Computed values

KYS2 (space group P-3m1)
functional: vdW-DF2
calculated E_g: 2.42 eV
observed: KYS2 (R-3m): band gap = 4.01 eV (doped, band edge in photoluminescence excitation)

Mg5SeTe4 (space group I-4m2), on the lattice of Mg5STe4
functional: DFT (r2SCAN)
calculated E_g: 2.96 eV

antiperovskite Ni3ZnC
functional: hybrid DFT (HSE06)
calculated E_g: 0.00 eV

Na2PbI4 (space group Cmmm), +2.4% (001) biaxial strain
functional: hybrid DFT (HSE06)
calculated E_g: 3.70 eV

MoZnInF6 (space group P312)
functional: hybrid DFT (HSE06)
calculated E_g: 3.64 eV

ordered Mg0.5Zn0.5O (space group C2/m), -3% [010] uniaxial strain
functional: DFT-LDA
calculated E_g: 2.21 eV
observed: Mg0.5Zn0.5O (alloy): band gap = 4.5 eV (film, metastable solid solution)

InTe (indium monotelluride) (space group R-3m)
functional: r²SCAN+D3(BJ)
calculated E_g: 0.65 eV
observed: InTe (I4/mcm): band gap = 0.22 eV (polycrystal, optical absorption)

Ta2Si (ditantalum silicide) (space group P4/nmm)
functional: WC
calculated E_g: 0.00 eV
observed: Ta2Si (I4/mcm): band gap = 0 eV (metallic, no gap)

BaLaS2 (space group C2/m)
functional: hybrid DFT (HSE06)
calculated E_g: 0.00 eV

RbAgS (space group P63/mmc)
functional: vdW-DF3-opt2
calculated E_g: 0.31 eV

Pt2CdB (space group P-3m1)
functional: DFT (r2SCAN)
remark: doubtful: it relaxed to a cell whose proportions differ from the given one's by over 8%
calculated E_g: 0.00 eV

BiTlSe3 (space group R3m)
functional: r²SCANh
calculated E_g: 0.78 eV

AgAlO2 (space group P63/mmc), +2.25% shear strain between [11-20] and [0001]
functional: DFT-LDA
calculated E_g: 1.49 eV
observed: unstrained AgAlO2 (β, cristobalite type): band gap = 2.83 eV

AgCoZnGa (space group F-43m), on the lattice of IrCoZnGa
functional: hybrid DFT (HSE06)
calculated E_g: 0.00 eV

Ba2SrCdS4 (space group Cmmm)
functional: evGW0@r²SCAN
calculated E_g: 2.74 eV

YAgTe2 (space group P3m1)
functional: PBEsol+SOC
calculated E_g: 0.71 eV

ZrReS2Te2 (space group P3m1)
functional: DFT-LDA
calculated E_g: 0.00 eV

Cu2SnTe3 (space group Imm2), at 6 GPa
functional: DFT-LDA
calculated E_g: 0.00 eV

LiTaTe2 (space group P63/mmc)
functional: DFT (r2SCAN)
calculated E_g: 0.69 eV

MgY2O4 (space group Cmce)
functional: DFT (r2SCAN)
calculated E_g: 4.60 eV

CaFe2I6 (space group C2/m), on the lattice of PbFe2I6
functional: rVV10
remark: doubtful: the cell isn't fully relaxed
calculated E_g: 0.00 eV

Ni4ZnCuAl2 (space group Cmmm)
functional: DFT (PBEsol)
calculated E_g: 0.00 eV

LaInSe2 (space group R-3m), on the lattice of YInSe2
functional: M06-SX
calculated E_g: 0.64 eV

TlInTe2 (thallium indium ditelluride) (space group I-4m2)
functional: GW (G₀W₀@HSE06)
calculated E_g: 1.10 eV
observed: TlInTe2 (I4/mcm): band gap = 0.86 eV (indirect)